Simulation summary

With HSE, we obtain for lanthanum scandium oxide (LaScO₃) [P2₁/m] a formation enthalpy of -3.61 eV/atom.
With r²SCAN, we obtain for ordered Hg₀.₇₅Zn₀.₂₅Te (11-20) [R3m] (thickness t = 4.5 Å) an IP of 5.32 eV.
With GGA-PBEsol, we obtain for Ti₃TaC [C2/m] an electronic density of states near the Fermi level (within about 0.4 eV) of 0.973 states/eV per atom.
Calculations on a Zr atom occupying an Y lattice site (Zr_Y) in yttrium selenide fluoride (YSeF) [P-6m2] (site fraction 1/8) with r²SCAN yield a largest single-site spin moment (m_max) of 0.392 μB.
Calculations on Ti₂Ta₂Zn (0 1 0) [Fmmm] (thickness t = 8.7 Å) with r²SCAN+SOC yield a WF of 4.42 eV.
Calculations on Ba₃Zn₂P₄ (0 1 0) [C2/m] (thickness t = 6.5 Å) with GGA-PBEsol (remark: doubtful: the cells may differ in a second way, such as a distortion that only some of them made, so their differences needn't come from the stated change) yield an IP of 2.92 eV.
With r²SCAN, we obtain for the (110) surface of Au3CuIn [P21/c] (8.7 Å film) (remark: doubtful: it includes the strain energy of another functional's geometry) a specific surface energy of 0.88 J/m².
With GGA-PBEsol, we obtain for a Sb atom occupying a Se lattice site (Sb_Se) (next to 1 Mo and 2 Ti) in a sheet of Ti₂ZrMoSe₈ (site fraction 1/16) a ΔE_sub of 1.50 eV.
With r²SCAN+D3(BJ)-ATM, we obtain for a (1 0 1) slab of anatase (titania) (thickness t = 3.5 Å) an IP of 8.17 eV. Experimentally, it has an ionisation energy of 8.07 eV ((101) face, photoelectron spectroscopy).
With HSE, we obtain for the (100) surface of Mg4CuZn [I422] (13.1 Å film) a calculated bandgap energy of 0.00 eV.
Calculations on Nb₈Fe (0 0 1) [Fmmm] (thickness t = 13.6 Å) with MACE-MPA-0 (machine-learned potential) yield a specific surface energy of 2.18 J/m².
Calculations on AlGaTeSe₄ [I-4] with PET-OMAD-S (machine-learned potential) yield a K0 of 24 GPa.